Simulation summary

DFT-PBEsol gives TaAu6Ni (space group P4/mmm) a DOS near EF (about ±0.4 eV) of 1.077 states/eV per atom. DFT-PBEsol predicts that AgBC4N4 (space group P-43m) (-0.8% uniaxial strain along [001]) has a strain energy of 0.041 meV atom⁻¹ and an axial stress under uniaxial loading (tensile positive) of -0.054 GPa. N12 predicts that Fe4Co3Pt (space group I4/mmm) has a total magnetic moment per atom of 1.99 Bohr magnetons per atom. DFT-PBEsol predicts that Ga2InN6Sb3 (space group Amm2) has a volume per atom of 15.1 A^3/atom. DFT-r2SCAN predicts that BaNi3 (space group R-3m) (-1.5% biaxial strain in the (0001) plane) has a DOS near EF (about ±0.2 eV) of 0.795 states/eV per atom, an avg. Fermi velocity vF of 3.199 10⁵ m/s, a strain energy of 7.136 meV atom⁻¹ and an average in-plane normal stress (+ tensile, − compressive) of -4.020 GPa. r2SCAN+D3(BJ) gives germanium tetrabromide (GeBr4) (space group I-42m) (at 6 GPa) a volume per atom of 25.6 A^3/atom. As measured, GeBr4 (P21/c) at ambient pressure has a volume of 34.68 Å³/atom (93 K, diffraction). DFT-HSE06 gives 2H-CuO2Y (space group P63/mmc) (+2.4% biaxial strain in the (10-10) plane, other dimensions held) a theoretical min. direct gap of 4.146 eV. DFT-r2SCAN gives Cu2Pd6Zn (space group Fmmm) an elastic Debye temperature θD of 306.2 K.